First-principles data

Na15CuSi16O16N16 (space group P1) / DFT (r2SCAN) / volume 11.5 Å³ per atom
barium indium iodide BaInI₃ (space group P6₃/m) / DFT (r2SCAN) / volume 40.1 Å³ per atom
Sr-Cu-Al compound SrCu₂Al₂ (space group I4/mmm) / DFT (r2SCAN) / volume 19.1 Å³ per atom
lead chromium selenide Pb₂₆CrSe₂₇ (space group I4/mmm) / DFT (r2SCAN) / volume 29.1 Å³ per atom
Ti-W-Re-Tc compound Ti₉W₉Re₈Tc₆ (space group Fm-3m) / DFT-PBEsol / volume 14.9 Å³ per atom
rubidium indium telluride Rb₇InTe₄ (space group R-3m) / r²SCAN+rVV10 / volume 49.0 Å³ per atom
lithium zirconium nitride Li₁₇Zr₉N₁₇ (space group R3m) / DFT (r2SCAN) / volume 10.0 Å³ per atom
Cs₃Ga₂SiAsTe₅ (space group P-1) / r²SCAN+rVV10 / volume 38.2 Å³ per atom
V24Si24SbAs22Te (space group Cm) / DFT (r2SCAN) / volume 14.4 Å³ per atom
Ba₂SrLaRu₂Ta₂O₁₂ (space group P4₂/nnm) / DFT (r2SCAN) / volume 13.1 Å³ per atom
magnesium bismuthate (Bi₂MgO₆) (space group Pnma) / DFT (r2SCAN) / volume 13.7 Å³ per atom
Hf (space group Amm2) / DFT (r2SCAN) / volume 23.0 Å³ per atom; vs lab value: Hf (P63/mmc): volume 22.38 Å³/atom (diffraction)
SrCa2B12O21 (space group Pm) / DFT (r2SCAN) / volume 8.2 Å³ per atom
stannite Ag₂CdGeSe₄ / DFT (r2SCAN) / volume 26.4 Å³ per atom
rubidium calcium chloride (RbCaCl₃) (space group Pnma) / r²SCAN+rVV10 / volume 29.4 Å³ per atom
YBiMgSiO₆ (space group Pc) / DFT (r2SCAN) / volume 10.7 Å³ per atom
zincochromite (zinc chromite) / r²SCAN+U / volume 10.3 Å³ per atom; vs lab value: volume 10.32 Å³/atom (298 K, diffraction)
PbCd₃Si₂O₉ (space group P2₁/c) / DFT (r2SCAN) / volume 12.8 Å³ per atom
GeSi7 (space group R-3m) / DFT (r2SCAN) / volume 20.4 Å³ per atom
Zn(NH2)2 (space group I-43m) / DFT (r2SCAN) / volume 11.8 Å³ per atom; vs lab value: Zn(NH2)2 (I41/acd): volume 8.73 Å³/atom (diffraction)
titanium mercury lead boride Ti₁₀Hg₂PbB₁₆ (space group P3m1) / DFT-PBEsol / volume 10.4 Å³ per atom
K₈Sr₉Sn₇HCl₃₈F (space group P1) / r²SCAN+rVV10 / volume 26.4 Å³ per atom
Be₂Si₃CN₄ (space group P-4m2) / hybrid DFT (HSE06) / volume 8.6 Å³ per atom
titanium niobium nitride Ti₄NbN₅ (space group P6₃/mmc) / DFT (r2SCAN) / volume 9.7 Å³ per atom